crystal	space group	case	functional	remark	result	measured
trigonal S	No. 152	-	SevenNet-0 (machine-learned potential)	doubtful: it relaxed to a cell whose proportions differ from the given one's by over 8%	average volume per atom 31 A^3/atom	S (Fddd): volume 26.15 Å³/atom (293 K, diffraction)
monoclinic LiAuI4	No. 14	(001) in-plane biaxial strain of +1.5%	PBE+D3(BJ)	-	strain-induced change in total energy 1.347 meV/atom; avg. in-plane stress (+ = tension) 0.461 GPa	-
trigonal ordered Hg0.5Zn0.5Se	No. 156	uniaxially strained by +2% along [0001], zero transverse strain	PBEsol	without LO-TO splitting	highest-frequency Γ mode without LO–TO splitting 195 cm⁻¹	-
trigonal ordered Sc0.25Ga0.25Al0.5N	No. 156	-	PBE	-	orientationally averaged effective hole mass (harmonic average) 0.722 m0; modulus of rigidity (Hill average) 81.10 GPa; Young's modulus E in the Hill approximation 209.7 GPa; C11 300.2 GPa; C12 108.4 GPa	-